We ran SCAN on RuAl2 [Fddd] (remark: doubtful: the gap is so narrow that the bands may be crossed or inverted) and found that its calculated bandgap is 0.1 eV. In the lab, it shows a band gap of 0.3 eV (polycrystal, 95% dense, Arrhenius fit of resistivity above 500 K).
We ran vdW-DF-C09 on RuCuAl2 [Cmme] (+2.4% uniaxial strain along [100], other dimensions held) and found that its calculated bandgap is 0.0 eV.